Compound & Space group & System & observed & Theory & Result \\
\hline
BaY2WTe6 & #11 & - & - & DFT-r2SCAN & net magnetic moment 0.0 μB per atom \\
Cs2AuBi & #84 & - & - & DFT-HSE06 & calculated least direct gap 1.32 eV; calculated band gap with spin-orbit coupling 1.22 eV \\
Mg2Ga2O3 & #6 & - & - & DFT-r2SCAN & formation energy -2.1 eV per atom \\
Ti4NiBe3 & Im-3m & - & - & DFT-r2SCAN & bulk modulus 138 GPa \\
HfW4C5 & R3m & (10-11) surface & - & DFT-r2SCAN & surface energy 3.4 J/m² \\
Sr3AlWN5 & #63 & - & - & DFT-r2SCAN & formation energy -1.0 eV per atom \\
germanium(II) telluride & #160 & - & GeTe (distorted rock salt, R3m): band gap = 0.6 eV & DFT-HSE06 & calculated band gap 0.0 eV \\
MnAlSi2 & #65 & - & - & DFT-r2SCAN & largest atomic moment 1.57 μB; magnetisation 0.27 T; size of the spin polarisation at Fermi level 30 %; lead of parallel spins over the best other order 4 meV per magnetic atom \\
(130)-oriented Sc2ZrO surface & #65 & - & - & DFT-r2SCAN & surface energy 1.5 J/m² \\
ordered In0.8Al0.2N & #119 & - & - & DFT-r2SCAN & calculated band gap 0.0 eV \\
Al2RuVO6 & #2 & - & - & r²SCAN+U & volume 10 Å³ per atom \\
ordered Ga1.5Al0.5O3 & #11 & - & - & DFT-r2SCAN & formation energy -2.4 eV per atom \\
Mo4Ir5Ge & #10 & ISPIN = 1 & - & DFT-r2SCAN & formation energy -0.3 eV per atom \\
Sc2IrO6 & #150 & - & - & DFT-HSE06 & calculated band gap 2.0 eV \\
Pd2O(SO4) & #2 & - & - & r²SCAN+rVV10 & volume 14 Å³ per atom \\
Pd2CoSi & #62 & - & - & DFT-r2SCAN & largest atomic moment 1.74 μB; magnetisation 0.00 T; size of the spin polarisation at Fermi level 0.00 %; lead of parallel spins over the best other order -18 meV per magnetic atom \\
MnGeTe2 & #31 & - & - & r²SCAN+rVV10 & shear modulus 13 GPa; Young's modulus 33 GPa \\
Ba2Zn5Mn2As2Te4Se2 & #115 & - & - & r²SCAN+rVV10 & formation energy -0.9 eV per atom \\
Mg2IrO4 & Cmmm & - & - & DFT-r2SCAN & largest atomic moment 0.43 μB; magnetisation 0.00 T; lead of parallel spins over the best other order -4 meV per magnetic atom \\
Mn2SiTeF6 & #43 & - & - & r²SCAN+U & formation energy -2.7 eV per atom \\
Sc2SiTe5 & #12 & - & - & r²SCAN+rVV10 & calculated band gap 0.7 eV \\
(11-20)-oriented TaMnFe3Ge surface & #186 & - & - & r²SCAN+rVV10 & surface energy 2.6 J/m² \\
ZnReCl6 & #163 & - & - & r²SCAN+rVV10 & gain of a spin spiral over the lowest collinear order 1.4 meV per magnetic atom; twist of the spin spiral 392 ° per nm; period of the spin spiral 9 Å; angle from collinear of the spiral's nearest spins that turn 60 ° \\
RuNb2O5 & #11 & - & - & DFT-r2SCAN & formation energy -2.4 eV per atom \\